compound & symmetry & case & measured & method & remark & theoretical minimum direct energy gap [eV] \\
\hline
Pb$_4$ZnS$_4$Se & Cm & - & - & HSE06@PBE & - & 1.652 \\
HgZnSSe & R3m & +3% biaxial strain in the (0001) plane, other dimensions held & - & PBEsol & doubtful: the gap is so narrow that the bands may be crossed or inverted & 0.138 \\
PbGe$_3$Se$_4$ & Pm & - & - & GW (G0W0 from PBEsol) & - & 1.200 \\
LaLuF$_6$ & P2/m & +2.4% uniaxial strain parallel to [010] & - & HSE06@PBE & doubtful: the result may have an error that comes from the set-up or the analysis & 11.01 \\
AlB3N3As & Pmm2 & on the lattice of AlB3N3P & - & TPSS & - & 0.721 \\
PbTiCl$_3$I$_3$ & - & 2D form, biaxial strain ε$_∥$ = +1.6% & - & HSEsol & - & 2.320 \\
rock-salt CaS & Fm-3m & at 0.5 GPa & CaS (Fm-3m) at ambient pressure: smallest direct gap 5.3 eV & HSE06@PBE & - & 4.464 \\
sodium niobate & Amm2 & - & NaNbO3 (Pbcm): smallest direct gap 4.45 eV (295 K, spectroscopic ellipsometry) & HSE06@PBE & - & 4.853 \\
NaTlSb$_2$Se$_4$ & C2/m & +2% uniaxial strain parallel to [001] & - & PBE & doubtful: the gap is so narrow that the bands may be crossed or inverted & 0.625 \\
wurtzite aluminum antimonide & - & - & AlSb (phase not stated): smallest direct gap 2.3 eV (0 K, at zone centre) & HSEsol & - & 1.593 \\
TiSiC$_2$ & R3m & - & - & HSE06 & - & 2.220 \\
cubic lanthanum aluminate & Pm$\bar{3}$m & +2% strain along the [110] axis, no transverse cell relaxation & unstrained LaAlO3 (perovskite, R-3c): band gap 5.6 eV & PBE & - & 3.450 \\
W$_2$MoO$_9$ & Cmmm & -4.5% biaxial (010) strain at constant perpendicular cell length & - & HSE06@PBE & - & 2.616 \\
K$_3$Cu$_3$As$_2$ & R$\bar{3}$m & (0001) biaxial strain, ε = -3% & - & LDA & - & 0.851 \\
Mo$_2$S$_2$SeTe & P3m1 & +2% uniaxial strain parallel to [0001] & - & PBE0@PBE & - & 1.777 \\
CaCNP & R3m & - & - & r2SCAN & - & 2.155 \\
Ge$_2$As$_2$Te$_5$ & P$\bar{3}$m1 & (0001) biaxial strain, ε = +2.4% & - & GLLB-SC & - & 0.564 \\
FeSeS & Pmn21 & - & - & PBEsol & - & 1.034 \\
Mg$_2$Hg$_3$Se$_5$ & Imm2 & - & - & RPBE & - & 0.425 \\
HfGeTe4 & Cmc21 & - & - & r2SCAN+rVV10 & - & 0.377 \\
CSi$_3$O$_8$ & P3m1 & - & - & RPBE & - & 5.073 \\
Pb$_2$SnTiO$_6$ & P4mm & - & - & HSE06 & - & 3.484 \\
Hf$_2$ZrTiSe$_8$ & I$\bar{4}$2m & - & - & RPBE & - & 0.348 \\
tungsten triselenide & P$\bar{4}$2$_1$m & (001) biaxial strain, ε = -0.8% & - & HSE06 & - & 0.982 \\